First-principles data

Experiment gives CuInTe2 (I-42d) a volume of 29.33 Å³/atom (diffraction).
Task: estimate the DFT-r2SCAN result for CuInTe2 (space group Pmn21).
Answer: volume 30.4 Å³/atom

Q: What does DFT-r2SCAN give for MgMnAu2 (space group P4/mmm, No. 123)?
A: The theoretical band gap is 0.00 eV.

Q: What does DFT-HSE06 give for the (10-10) surface plane of Hf2Zr3N4 (space group P-3m1, No. 164) (film thickness 8.3 Å)?
A: The theoretical band gap is 0.00 eV.

Q: What does DFT-HSE06 give for the (010) surface plane of AgHg2InS4 (space group Cm, No. 8) (film thickness 8.2 Å)?
A: The theoretical band gap is 2.14 eV.

Q: What does DFT-PBEsol give for the (001) surface of HfTaGe (space group P4/nmm) (14.8 Å film)?
A: The surface energy is 2.32 J/m2.

Q: What does DFT-r2SCAN give for Te substituting for Sb in In4P3Sb (space group Amm2) (1 in 4)?
A: The substitution energy is 0.22 eV.

Task: estimate the MEAM (force field) result for Co8Pt3 (space group C2/m, No. 12).
Answer: bulk modulus 209 GPa

Q: What does DFT-HSE06 give for the (010) surface plane of Ca5LaN4 (space group C2/m, No. 12) (film thickness 3.6 Å)?
A: The theoretical band gap is 0.00 eV.